DFT results

[HSE06] LaPt₄Al₃ (R-3m, #166): ΔEf = -1.26 eV per atom
[SG4] Cu2CdGeTeSSe2 (Cm): ΔEf = -0.26 eV per atom
[PBEsol] BaAgSb (P6₃/mmc, #194): ΔEf = -0.79 eV per atom
[PET-MAD-S 1.6 (machine-learned potential)] LaZrCu₂Ga₂ (P-6m2, #187): ΔEf = -0.54 eV per atom
[MACE-MPA-0 (machine-learned potential)] zinc-blende cadmium sulphide: ΔEf = -0.65 eV per atom; vs observed: formation enthalpy -148 kJ/mol, or -0.765 eV per atom (give or take 0.022, at 298 K, by oxide melt solution calorimetry)
[MACE-MPA-0 (machine-learned potential)] Ba₂CaZn₃O₃S₃ (R3, #146): ΔEf = -1.84 eV per atom
[MS1] Pt₆Te₃Se (R3, #146): ΔEf = -0.25 eV per atom
[PBEsol] Cs6B2AsP3 (P1): ΔEf = -0.40 eV per atom